At the PBEsol level, cubic TlBi [Pm-3m] shows a volume per atom of 29 A^3/atom.
According to r2SCAN, orthorhombic ZrTa2Si6 [C222] (under biaxial strain of -2.4% in the (010) plane) has a volume per atom of 14 A^3/atom.
At the optB88-vdW level, zinc-blende aluminium phosphide [F-43m] shows a volume per atom of 21 A^3/atom.
According to MACE-MPA-0 (machine-learned potential), orthorhombic Cu12Sn2SiGe [Fmm2] has a volume per atom of 13 A^3/atom.
According to PBEsol, SbTaO4 [I-4m2] has a volume per atom of 15 A^3/atom. When SbTaO4 (Pnna) is measured, the volume is 13.37 Å³/atom (diffraction).
According to PBE, Ga7Sb4As3 [R3m] has a volume per atom of 27 A^3/atom.
At the r2SCAN+D3(BJ)-ATM level, tetragonal Ba2AlSbO6 [P4/mmm] shows a volume per atom of 13 A^3/atom.
At the PET-OMAD-S (machine-learned potential) level, B2 MgAg [Pm-3m] (+3% uniaxial strain along [110]) shows a volume per atom of 18 A^3/atom. Measurements on unstrained MgAg (Pm-3m) find a volume of 17.64 Å³/atom (diffraction).
According to PBEsol, rhombohedral MgCdSe2 [R3m] (under biaxial strain of +1% in the (10-10) plane) has a volume per atom of 27 A^3/atom.
At the PET-OMat-S (machine-learned potential) level, monoclinic MoCrBi4 [C2] ([001] axis strained uniaxially by +3%) shows a volume per atom of 27 A^3/atom.
At the PBE level, tetragonal Tb2FeGa8 [P4/mmm] shows a volume per atom of 18 A^3/atom.
At the PBEsol level, WMo [Cmmm] (-4.5% biaxial strain in the (001) plane) shows a volume per atom of 15 A^3/atom.
At the PBEsol level, cubic LiCd3 [Fm-3m] (external pressure of 3 GPa) shows a volume per atom of 18 A^3/atom.
At the PBE+U level, Ba4La2Fe7O15 [Cmmm] shows a volume per atom of 15 A^3/atom.
According to r2SCAN, orthorhombic La2Mg3Cd5 [Amm2] has a volume per atom of 26 A^3/atom.
According to r2SCAN, tetragonal Nb3P [I-42m] has a volume per atom of 16 A^3/atom.
At the PET-OMat-S (machine-learned potential) level, Mo6TlSe8 [R-3] shows a volume per atom of 23 A^3/atom.
At the PBEsol level, orthorhombic TaWAs2 [Pmm2] ([001] axis strained uniaxially by -0.5%) shows a volume per atom of 16 A^3/atom.
According to LDA, Ge4SSe3 [Pm] (at 2 GPa) has a volume per atom of 20 A^3/atom.
At the LDA level, monoclinic In3AlN4 [Pc] shows a volume per atom of 14 A^3/atom.
According to PBEsol, trigonal In3As2Sb [P3m1] has a volume per atom of 30 A^3/atom.
According to PBEsol, tetragonal Ti2CuAl [P4/mmm] (under biaxial strain of +0.5% in the (001) plane) has a volume per atom of 15 A^3/atom.
According to EAM (force field), rhombohedral Ni3Fe [R-3m] has a volume per atom of 11 A^3/atom. Measurements on Ni3Fe (Pm-3m) find a volume of 11.14 Å³/atom (diffraction).
At the PBE level, cubic Mn6Rh7Ga16 [Fm-3m] shows a volume per atom of 15 A^3/atom.
At the PET-MAD-S 1.6 (machine-learned potential) level, In3PAsSb [Cm] (+2.25% biaxial strain in the (001) plane) shows a volume per atom of 30 A^3/atom.
According to CHGNet 0.3.0 (machine-learned potential), trigonal BaCd2Sb2 [P-3m1] has a volume per atom of 34 A^3/atom.
At the PBE level, bcc antimony shows a volume per atom of 27 A^3/atom. When Sb (R-3m) is measured, the volume is 30.14 Å³/atom (diffraction).
At the LDA level, trigonal MgCd2S2Se [P3m1] (external pressure of 2 GPa) shows a volume per atom of 24 A^3/atom.
According to PBEsol, trigonal CdZn3O4 [P3m1] has a volume per atom of 13 A^3/atom.
According to r2SCAN+D3(BJ), orthorhombic silicon carbide [Imm2] has a volume per atom of 10 A^3/atom. Experiment gives SiC (R3m) a volume of 10.33 Å³/atom (diffraction).
At the LDA level, 1T-zirconium ditelluride [P-3m1] shows a volume per atom of 28 A^3/atom.
According to MACE-MPA-0 (machine-learned potential), trigonal InGa2N3 [P3m1] ([1-100] axis strained uniaxially by +2.4%) has a volume per atom of 13 A^3/atom.